{"formula": "IrPdCuGa", "sg": "#216", "case": "(110) surface plane, 8.4-Å-thick slab", "xc": "DFT-PBEsol", "DOS near E_F (about ±0.2 eV) [states/eV per atom]": 0.578}
{"formula": "Au₂AgZn₄", "sg": "#166", "case": "(0001) surface plane, 20.7-Å-thick slab", "xc": "DFT-PBEsol", "DOS near E_F (about ±0.2 eV) [states/eV per atom]": 0.277}
{"formula": "ordered BaSn₀.₅Ge₀.₅", "sg": "#38", "xc": "DFT (LDA)", "DOS near E_F (about ±0.2 eV) [states/eV per atom]": 0.395, "Fermi-surface average of v_F [10⁵ m/s]": 3.130, "VRH shear modulus G [GPa]": 17.95, "E_VRH [GPa]": 46.35, "isotropic Poisson ratio (VRH)": 0.291, "polycrystalline longitudinal elastic wave velocity v_l [km/s]": 3.267}
{"formula": "V₂PdAgS₄", "sg": "#164", "case": "(11-20) surface plane, 6.2-Å-thick slab", "xc": "DFT (r2SCAN)", "DOS near E_F (about ±0.2 eV) [states/eV per atom]": 0.393}
{"formula": "Ta₂Ru", "sg": "#123", "case": "(110) surface plane, 4.5-Å-thick slab", "xc": "BEEF-vdW", "remark": "doubtful", "DOS near E_F (about ±0.2 eV) [states/eV per atom]": 1.099}
{"formula": "ordered InP₀.₅As₀.₅", "sg": "#123", "case": "(110) surface plane, 13.9-Å-thick slab", "xc": "WC", "DOS near E_F (about ±0.2 eV) [states/eV per atom]": 0.661}
{"formula": "BaYZn₂Ge₂", "case": "(11-20) surface slab, film thickness ~8 Å, plane indexed on the ordered lattice, Hg replacing the outermost Zn atoms", "xc": "DFT (LDA)", "DOS near E_F (about ±0.2 eV) [states/eV per atom]": 0.638}
{"formula": "HfCoSi", "sg": "#62", "case": "(010) surface plane, 3.8-Å-thick slab", "xc": "DFT (LDA)", "DOS near E_F (about ±0.2 eV) [states/eV per atom]": 1.006}
{"formula": "BaRhGe₃", "sg": "#107", "case": "(100) surface plane, 6.8-Å-thick slab", "xc": "hybrid DFT (HSE06)", "DOS near E_F (about ±0.2 eV) [states/eV per atom]": 0.377}
{"formula": "MgZr4Zn", "sg": "P4/mmm", "case": "(110) surface, 8.9 Å film", "xc": "hybrid DFT (HSE06)", "DOS near E_F (about ±0.2 eV) [states/eV per atom]": 0.928}
{"formula": "HfPd4Au4", "sg": "I4/mmm", "xc": "vdW-DF3-opt2", "DOS near E_F (about ±0.2 eV) [states/eV per atom]": 0.231}
{"formula": "La₃Pt₂Si₄", "sg": "#12", "case": "(110) surface plane, 7.8-Å-thick slab", "xc": "r2SCAN+SOC", "DOS near E_F (about ±0.2 eV) [states/eV per atom]": 0.586}
{"formula": "ScPd2Pb", "sg": "Fm-3m", "xc": "OFR2", "DOS near E_F (about ±0.2 eV) [states/eV per atom]": 0.468, "Fermi-surface average of v_F [10⁵ m/s]": 5.608}
{"formula": "HgGeSb₂", "sg": "#122", "case": "(110) surface plane, 9.0-Å-thick slab", "xc": "DFT-PBEsol", "DOS near E_F (about ±0.2 eV) [states/eV per atom]": 0.105}
{"formula": "Pt₂Ga₂Al", "sg": "#164", "xc": "DFT (r2SCAN)", "DOS near E_F (about ±0.2 eV) [states/eV per atom]": 0.177}
{"formula": "Ta₄Ga₂C", "sg": "#55", "case": "(100) surface plane, 3.6-Å-thick slab", "xc": "GAM", "DOS near E_F (about ±0.2 eV) [states/eV per atom]": 1.242}
{"formula": "Sc₂RhGa₃", "sg": "#194", "case": "(10-10) surface plane, 13.6-Å-thick slab", "xc": "r2SCAN+rVV10", "DOS near E_F (about ±0.2 eV) [states/eV per atom]": 0.497}
{"formula": "NdTiGe", "sg": "#129", "xc": "hybrid DFT (HSE06)", "DOS near E_F (about ±0.2 eV) [states/eV per atom]": 1.187, "spin polarization near E_F [%]": 44.85, "maximum site-projected spin moment [μ_B]": 3.505, "observed": "ordered moment = 2.48 μB (for Nd, at 2 K, by neutron diffraction, on a powder)"}
{"formula": "ordered AgBr₀.₅Cl₁.₅", "sg": "#6", "case": "isolated sheet, 5L", "xc": "v2-sregTM", "DOS near E_F (about ±0.2 eV) [states/eV per atom]": 0.807}
{"formula": "Sc₅Sb₄Se", "sg": "#71", "case": "(100) surface plane, 8.1-Å-thick slab", "xc": "hybrid DFT (HSE06)", "DOS near E_F (about ±0.2 eV) [states/eV per atom]": 0.356}
{"formula": "TiMo₄", "sg": "#166", "case": "(10-11) surface plane, 11.0-Å-thick slab", "xc": "hybrid DFT (HSE06)", "DOS near E_F (about ±0.2 eV) [states/eV per atom]": 0.537}
{"formula": "InBiS₂", "sg": "#11", "case": "(100) surface plane, 12.5-Å-thick slab", "xc": "r2SCAN+SOC", "DOS near E_F (about ±0.2 eV) [states/eV per atom]": 0.182}
{"formula": "Cu3Sn", "sg": "P63/mmc", "xc": "DFT-PBEsol", "DOS near E_F (about ±0.2 eV) [states/eV per atom]": 0.258}
{"formula": "CuAu₅Sn₄", "case": "(110) surface slab, thickness of about 12 Å, with substitution of the outermost Sn by Si", "xc": "DFT-PBEsol", "DOS near E_F (about ±0.2 eV) [states/eV per atom]": 0.430}
{"formula": "WRu2Ga", "sg": "P4/mmm", "case": "(110) surface, 4.2 Å film", "xc": "TM", "DOS near E_F (about ±0.2 eV) [states/eV per atom]": 0.804}
{"formula": "SrCaPtAu", "sg": "F-43m", "case": "(110) surface, 7.6 Å film", "xc": "DFT (r2SCAN)", "remark": "doubtful", "DOS near E_F (about ±0.2 eV) [states/eV per atom]": 0.389}
{"formula": "MgTi₂Nb", "sg": "#123", "case": "(110) surface plane, 9.3-Å-thick slab", "xc": "hybrid DFT (HSE06)", "DOS near E_F (about ±0.2 eV) [states/eV per atom]": 0.956}
{"formula": "HfNiGe₂", "sg": "#31", "case": "(100) surface plane, 5.8-Å-thick slab", "xc": "DFT-PBEsol", "DOS near E_F (about ±0.2 eV) [states/eV per atom]": 0.617}
{"formula": "Sc₂BiS", "sg": "#166", "xc": "DFT (r2SCAN)", "DOS near E_F (about ±0.2 eV) [states/eV per atom]": 0.500, "Fermi-surface average of v_F [10⁵ m/s]": 4.475}
{"formula": "Sr₂Sb₂Te", "sg": "#139", "xc": "DFT-PBEsol", "remark": "doubtful", "DOS near E_F (about ±0.2 eV) [states/eV per atom]": 0.129}
{"formula": "AlB2-type ZrB₂", "sg": "#191", "case": "(10-11) surface plane, 12.9-Å-thick slab", "xc": "WC", "DOS near E_F (about ±0.2 eV) [states/eV per atom]": 0.224}
{"formula": "CrMnSe4", "sg": "P2/m", "case": "sheet, 1 layer", "xc": "r2SCAN+rVV10", "DOS near E_F (about ±0.2 eV) [states/eV per atom]": 0.305, "spin polarization near E_F [%]": 62.39, "maximum site-projected spin moment [μ_B]": 3.279}